Computed values

| Compound | Space group | measured | Method | Remark | E$_{form}$ [eV atom⁻¹] |
|---|---|---|---|---|---|
| HfLi$_2$P$_2$ | P-3m1 | - | PET-MAD-S 1.6 (machine-learned potential) | - | -1.08 |
| Ta3Ru | Pm-3n | - | vdW-DF-cx | - | -0.24 |
| ordered Fe$_2$Al$_{0.5}$Ga$_{0.5}$B$_2$ | C2/m | - | SevenNet-l3i5 (machine-learned potential) | - | -0.37 |
| Ba3STe2 | P-3m1 | - | PET-OMat-S (machine-learned potential) | - | -1.87 |
| YScAuAg | F-43m | - | DFT (LDA) | - | -0.60 |
| Ga$_2$AgPdLa | I-4m2 | - | DFT-HSE06 | doubtful: it relaxed to a cell whose proportions differ from the given one's by over 8% | -0.67 |
| ordered Sn$_{0.5}$Ge$_{0.5}$S$_{0.5}$Te$_{0.25}$Se$_{0.25}$ | Pm | - | DFT (LDA) | - | -0.30 |
| Pb2CGe | R3m | - | mBEEF | doubtful: it includes the strain energy of another functional's geometry | 0.95 |
| Mg$_6$S$_5$Se | C2/m | - | LAK | doubtful: it includes the strain energy of another functional's geometry | -1.59 |
| Mo2WAl | Fm-3m | - | DFT-HSE06 | - | 0.03 |
| InPtRhZr | I-4m2 | - | r2SCAN+SOC | - | -0.86 |
| Zn3Cd2S2Te3 | Cm | - | PBEsol+D3 | - | -0.42 |
| TiZr$_2$SiO$_8$ | C222 | - | DFT-HSE06 | doubtful: it includes the strain energy of another functional's geometry | -3.16 |
| RuBa$_2$BO$_6$ | Fm-3m | - | rSCAN | not the ground state; doubtful: it includes the strain energy of another functional's geometry | -1.82 |
| Al$_3$PtZr$_2$ | Cmmm | - | r2SCAN+SOC | - | -0.71 |
| AlRu$_3$Ta$_2$ | Cmmm | - | DFT-PBEsol | - | -0.53 |
| IrCoGe$_2$Si$_2$ | R-3m | - | DFT (LDA) | doubtful: it includes the strain energy of another functional's geometry | -0.32 |
| Ga$_4$Re$_3$MnSi$_4$ | I4mm | - | DFT (LDA) | doubtful: it includes the strain energy of another functional's geometry | -0.33 |
| PbHfO$_3$ (lead hafnate) | C2/m | - | DFT-HSE06 | - | -2.55 |
| Cd2GaBiO6 | R3 | - | DFT (LDA) | doubtful: it includes the strain energy of another functional's geometry | -1.48 |
| ReZrS$_4$ | Cm | - | r2SCAN+D3(BJ) | - | -1.16 |
| InVO4 | I41/a | - | r2SCAN+D3(BJ)-ATM | - | -2.25 |
| SnCuAg$_2$ | P4/mmm | - | DFT-HSE06 | - | 0.05 |
| BiBa$_2$SbO$_6$ | R-3 | - | r2SCAN+D3(BJ)-ATM | - | -2.28 |
| Ag3Al5 | P4mm | - | DFT-HSE06 | doubtful: it includes the strain energy of another functional's geometry | -0.02 |
| PtLaAsO | P4/nmm | - | DFT-HSE06 | doubtful: it includes the strain energy of another functional's geometry | -2.00 |
| CaMgO$_2$ | Pmmn | - | MACE-MPA-0 (machine-learned potential) | - | -2.89 |
| Ga$_3$In$_4$P$_2$As$_5$ | R3m | - | DFT-PBEsol | - | -0.21 |
| RhTa$_5$ | C2/m | - | PET-OMat-S (machine-learned potential) | - | -0.21 |
| MgY2Cd | P4mm | - | DFT-r2SCAN | - | -0.15 |
| Ruddlesden-Popper strontium orthotitanate | I4/mmm | formation enthalpy = -3.387 eV/atom (298 K, Kubaschewski's thermochemical tables) | DFT-r2SCAN | - | -3.35 |
| ReB$_3$ (rhenium triboride) | R-3m | - | DFT-PBEsol | - | -0.12 |